| Formula | Symmetry | Case | lab value | Method | Result |
|---|---|---|---|---|---|
| Cu2C3S3 | P-1, No. 2 | pressure: 3 GPa | - | SOGGA | density of states within about 0.4 eV of the Fermi level 0.214 states/eV per atom |
| Ag6InGe | Fmmm, No. 69 | - | - | SevenNet-0 (machine-learned potential) | energy of formation 0.03 eV/atom |
| GaAl6Sb4As3 | R3m, No. 160 | - | - | r2SCAN | volume 26.5 Å³/atom |
| C12H14Cl2N2O8 | P-1, No. 2 | pressure: 3 GPa | - | G0W0+BSE | binding energy of the lowest direct exciton 1.047 eV; energy of the lowest bright exciton 5.066 eV; refractive index at 589 nm with excitons 1.726 |
| ordered Mg0.4Hg0.2Zn0.4Te | I-4m2, No. 119 | - | - | r2SCAN | volume 31.9 Å³/atom |
| Hf2PtSi2 | C2/m, No. 12 | in the Hf2NiSi2 lattice | - | r2SCAN | density of states within about 0.2 eV of the Fermi level 0.427 states/eV per atom; shear modulus (Hill average) 74.50 GPa; Young's modulus (Hill average) 201.4 GPa; Poisson's ratio (Hill average) 0.352; longitudinal speed of sound in a polycrystal 4.992 km/s; transverse speed of sound in a polycrystal 2.388 km/s |
| Ga4AlBN6 | R3, No. 146 | - | - | r2SCAN | lattice constant a 5.320 Å; lattice constant c 14.98 Å; density 5.435 g/cm³; mean distance to the nearest neighbour 1.783 Å |
| ordered Pb2Cu2Te0.5S0.5Se2 | P-1, No. 2 | ε_biax = +2.4% in the (100) plane | - | vdW-DF3-opt2 | volume 23.3 Å³/atom |
| Ta4Mo3 | C2/m, No. 12 | - | - | r2SCAN | lattice constant a 10.34 Å; lattice constant b 3.225 Å; lattice constant c 7.167 Å; density 14.19 g/cm³; mean distance to the nearest neighbour 2.752 Å; β of the conventional cell 97.58 ° |
| Cr3C2 | Cmcm, No. 63 | uniaxially strained by +2.4% along [010], zero transverse strain | - | PBEsol | density of states within about 0.2 eV of the Fermi level 0.717 states/eV per atom; energy relative to the unstrained cell 8.032 meV/atom; uniaxial stress, positive in tension 12.24 GPa |
| Mo3VS8 | P6_3/mmc, No. 194 | - | - | rVV10 | bulk modulus 57 GPa |
| Ir3RuS8 | R-3 | - | - | PBEsol | energy of formation -0.49 eV/atom |
| Pd4Ag2ZnGa | P4/mmm, No. 123 | - | - | r2SCAN | bulk modulus 146 GPa |
| PtAg | Pmmn, No. 59 | - | - | LDA | density of states within about 0.4 eV of the Fermi level 0.488 states/eV per atom |
| Sc4PdPt3 | R-3m, No. 166 | - | - | SG4 | density of states within about 0.2 eV of the Fermi level 0.625 states/eV per atom |
| Mn2GeSe4 | I-42m | -2.4% uniaxial strain along [001] | - | HSE12s | net moment 0.00 μB/atom |
| WC-type NbN | P-6m2, No. 187 | - | volume 10.44 Å³/atom (diffraction) | PBEsol | volume 10.6 Å³/atom |
| rocksalt SnSe | Fm-3m, No. 225 | ε_biax = +0.75% in the (111) plane | unstrained SnSe (Fm-3m): volume 27.27 Å³/atom (diffraction) | r2SCAN | volume 27.3 Å³/atom |
| Cu2Sn3ZnO6 | P4mm, No. 99 | - | - | rVV10 | volume 15.4 Å³/atom |
| ScNbO4 | Cmmm, No. 65 | [100] axis strained uniaxially by -1.6% | - | PBEsol | lattice constant a 6.541 Å; lattice constant b 6.828 Å; lattice constant c 3.128 Å; density 4.798 g/cm³; mean distance to the nearest neighbour 1.981 Å; shortest distance from O to its first shell of neighbours 1.931 Å |
| SnGe4Si7 | Cm, No. 8 | - | - | LDA | volume 21.7 Å³/atom |
| CaZrSeO6 | P312, No. 149 | in the CaZrTeO6 lattice | - | HSE06 | theoretical smallest direct gap 3.761 eV |
| VCr7 | P4/mmm, No. 123 | - | - | PET-OMat-S (machine-learned potential) | bulk modulus 216 GPa |
| ZrCoPtAl | F-43m | - | - | PBEsol | reflectance at 589 nm 49.83 %; refractive index at 589 nm 3.652; extinction coefficient at 589 nm 2.734; refractive index at 193 nm 1.821; extinction coefficient at 193 nm 2.206 |